First-principles data

| Crystal | Space group | Case | Theory | Remark | Result | measured |
|---|---|---|---|---|---|---|
| YHfN2 | R-3m | - | Meep, on r2SCAN | - | wire-grid extinction ratio at 365 nm 5.8 dB; wire-grid transmittance at 365 nm 80 % | - |
| GaMoO2 | No. 13 | - | r2SCAN | - | theoretical band gap 0.00 eV | - |
| CuAu2AsTe4 | No. 121 | - | the Boltzmann equation for a metal (on r2SCAN's electron-phonon coupling, with PBEsol's spin-orbit correction) | - | mean free path of electrons at 300 K in r2SCAN, with any correction for spin-orbit coupling 2.7 nm; phonon-limited resistivity at 300 K in r2SCAN, with any correction for spin-orbit coupling 170.32 μΩ cm; resistivity at 300 K of a square wire 8 nm wide in r2SCAN, with any correction for spin-orbit coupling 199.2 μΩ cm; Drude lifetime of the electrons at 300 K 6.27 fs; ratio of the highest to the lowest resistivity by direction in r2SCAN, with any correction for spin-orbit coupling 1.28; phonon-limited resistivity at 300 K along the best direction in r2SCAN, with any correction for spin-orbit coupling 158.02 μΩ cm | - |
| Mg2ScCr3Se8 | No. 166 | - | r2SCAN | - | net magnetic moment 0.00 μB/atom | - |
| zinc-blende calcium sulfide | - | - | r2SCAN | - | density 1.93 g/cm³; energy above competing phases 320 meV/atom; cohesive energy 4.66 eV/atom | CaS (oldhamite, Fm-3m): density = 2.59 g/cm³ (calculated from X-ray cell); CaS (rock salt, Fm-3m): cohesive energy = 219.1 kcal/mol |
| La2Y2O | P4/mmm | - | r2SCAN | - | density 5.81 g/cm³; energy above competing phases 61 meV/atom; cohesive energy 5.02 eV/atom; states at Fermi level 0.74 per eV per atom | - |
| AuInO2 | No. 194 | - | r2SCAN | - | formation energy -1.17 eV/atom | - |
| RuMo2Se4 | No. 2 | - | r2SCAN+rVV10 | - | formation energy -0.66 eV/atom | - |
| Ba3Ir2O9 | R-3c | - | r2SCAN | without scattering by spins | lattice thermal conductivity along a at 300 K by the Boltzmann equation in r2SCAN 2.03 W/(m K); lattice thermal conductivity along b at 300 K by the Boltzmann equation in r2SCAN 2.03 W/(m K); lattice thermal conductivity along c at 300 K by the Boltzmann equation in r2SCAN 1.96 W/(m K); mean lattice thermal conductivity with one isotope of each element at 300 K by the Boltzmann equation in r2SCAN 2.02 W/(m K); lattice thermal conductivity in its best direction at 300 K by the Boltzmann equation in r2SCAN 2.03 W/(m K) | - |
| Ag8Se | I4/mmm | - | r2SCAN+rVV10 | - | formation energy 0.00 eV/atom | - |
| MnFe7 | No. 47 | - | r2SCAN | - | shear modulus 64 GPa; Young's modulus 169 GPa | - |
| CrP2O7 | P-1 | - | r2SCAN+U | - | bulk modulus 38 GPa | - |
| Ba2SmSbO6 | No. 225 | (311) surface plane | r2SCAN+rVV10 | may be polar | surface energy 1.66 J/m2 | - |
| Zr3In | Pm-3m | - | r2SCAN with the coupling to phonons | - | Sommerfeld coefficient γ in r2SCAN 8.92 mJ/(mol K²) | - |
| Na2CoGeO4 | No. 31 | - | a learned potential, harmonic, on a structure that the potential relaxed and DFT didn't | - | lowest optical phonon at Γ (negative if imaginary) by a learned potential 86 cm⁻¹; highest phonon at Γ without the LO shift by a learned potential 790 cm⁻¹; lowest phonon among the waves that double the cell (negative if imaginary) by a learned potential 17 cm⁻¹; most imaginary phonon (negative, or 0 if there is none) by a learned potential 0 cm⁻¹; top of the phonon spectrum by a learned potential 818 cm⁻¹; mean phonon frequency by a learned potential 348 cm⁻¹ | - |
| Y6WO12 | No. 148 | - | strained cells' stresses (r2SCAN) | - | longitudinal modulus, as AMSET was given it 253 GPa | - |
| BaPdGa | No. 62 | (013) surface plane | r2SCAN | - | work function 2.56 eV | - |
| Sc8CN3 | R-3m | - | r2SCAN | - | density 3.50 g/cm³; energy above competing phases 25 meV/atom; cohesive energy 5.74 eV/atom; states at Fermi level 0.59 per eV per atom | - |
| GdAuTe2 | P-421m | - | r2SCAN | - | bulk modulus 46 GPa | - |
| Ra2Sn | No. 62 | - | HSE06 | - | formation energy -0.54 eV/atom | - |
| B2 iron monosilicide | - | - | r2SCAN | - | density 6.87 g/cm³; energy above competing phases 7 meV/atom; cohesive energy 4.94 eV/atom; states at Fermi level 0.13 per eV per atom | FeSi (P213): density = 6.1 g/cm³ (300 K) |
| arsenic triselenide | No. 14 | (010) surface plane | r2SCAN+rVV10 | - | ionization energy 5.52 eV | - |
| Fe5GaAl2 | No. 139 | - | G0W0 from PBEsol | - | lifetime of electrons at 2 eV by G0W0 from PBEsol 2.6 fs; inelastic mean free path of electrons at 2 eV by G0W0 from PBEsol 1.1 nm; inelastic mean free path of electrons at 5 eV by G0W0 from PBEsol 0.9 nm; lifetime of holes at 2 eV by G0W0 from PBEsol 2.2 fs; inelastic mean free path of holes at 2 eV by G0W0 from PBEsol 0.3 nm; ratio of majority to minority electrons' paths at 2 eV by G0W0 from PBEsol 9.4 | - |
| silver gallium oxide | No. 33 | - | r2SCAN | - | bulk modulus 113 GPa | AgGaO2 (3-layer polytype, R-3m): bulk modulus = 169 GPa (powder, synchrotron XRD to 9.7 GPa) |
| Hf4ZrC4 | No. 12 | - | anisotropic Eliashberg theory in r2SCAN | - | superconducting temperature by anisotropic Eliashberg theory in r2SCAN 0.0 K | - |
| SnV2O6 | No. 162 | (0001) surface plane | r2SCAN | - | surface energy 0.60 J/m2 | - |
| Ti6N | No. 162 | - | r2SCAN | - | density 4.64 g/cm³; energy above competing phases 21 meV/atom; cohesive energy 5.29 eV/atom; states at Fermi level 0.75 per eV per atom | - |
| Sr3Sb2Te2S4 | No. 166 | - | HSE06 | - | theoretical band gap 1.27 eV | - |
| BaZnTe2O7 | No. 40 | - | r2SCAN | - | formation energy -1.70 eV/atom | - |
| Bi6TiO8(PO4)2 | No. 5 | - | r2SCAN | - | electronic permittivity by r2SCAN 4.80 | - |
| Ag2InAlO4 | No. 164 | - | HSE06 | - | theoretical band gap 2.04 eV | - |
| InGa3Sb4 | No. 215 | - | r2SCAN | - | electron-phonon coupling λ with 0.05 holes per atom in r2SCAN 0.211; logarithmic mean energy of the phonons that couple with 0.05 holes per atom in r2SCAN 12.4 meV; superconducting temperature by anisotropic theory with 0.05 holes per atom in r2SCAN 0.0 K; superconducting temperature with 0.05 holes per atom in r2SCAN 0.0 K | - |